{"formula": "YInO3", "sg": "P63cm", "expt.": "band gap 3.8 eV (powder, diffuse reflectance edge)", "xc": "HSE06", "computed energy gap [eV]": 3.57}
{"formula": "orthorhombic Ta3MoSnP3", "sg": "Amm2, no. 38", "case": "at the lattice parameters of Ta3MoAsP3", "xc": "HSE06", "computed energy gap [eV]": 0.00}
{"formula": "V2SSeTe2", "sg": "R3m", "xc": "HSE06", "computed energy gap [eV]": 0.00}
{"formula": "trigonal Sb3GaN4", "sg": "P3m1, no. 156", "xc": "HISS", "computed energy gap [eV]": 0.00}
{"formula": "Cs5H3F2", "sg": "C2/m", "case": "-1.2% biaxial strain in the (001) plane", "xc": "HSE06", "computed energy gap [eV]": 3.89}
{"formula": "pyrite-type TiO2", "sg": "Pa-3", "expt.": "TiO2 (phase not stated): band gap 3.2 eV (bulk)", "xc": "HSE06", "computed energy gap [eV]": 2.93}
{"formula": "tetragonal Y3Ru2Cd", "sg": "P4/mmm, no. 123", "case": "at the lattice parameters of Y3Ru2In", "xc": "r²SCAN", "computed energy gap [eV]": 0.00}
{"formula": "hexagonal Ti4InC2S", "sg": "P-6m2, no. 187", "xc": "LDA (VWN)", "computed energy gap [eV]": 0.00}
{"formula": "tetragonal TaIrCoNi", "sg": "I-4m2, no. 119", "xc": "HSE06", "computed energy gap [eV]": 0.00}
{"formula": "monoclinic Y4Te3Se2S2", "sg": "C2, no. 5", "xc": "HSE06", "computed energy gap [eV]": 2.21}
{"formula": "NbAu4", "sg": "I4/m", "xc": "HISS", "computed energy gap [eV]": 0.00}
{"formula": "tetragonal SrCuBr4", "sg": "I4/mcm, no. 140", "xc": "HSEsol", "computed energy gap [eV]": 1.33}
{"formula": "cubic Ti3PtN", "sg": "Pm-3m, no. 221", "case": "at the lattice parameters of Cr3PtN", "xc": "HSE06", "computed energy gap [eV]": 0.00}
{"formula": "cubic CaNbOsGa", "sg": "F-43m, no. 216", "xc": "HSE06", "computed energy gap [eV]": 1.37}
{"formula": "tetragonal MgTaPt2", "sg": "P4/mmm, no. 123", "xc": "MS-B86bl", "computed energy gap [eV]": 0.00}
{"formula": "rhombohedral GdScO2", "sg": "R-3m, no. 166", "case": "under 12 GPa pressure", "xc": "r²SCAN", "computed energy gap [eV]": 0.00}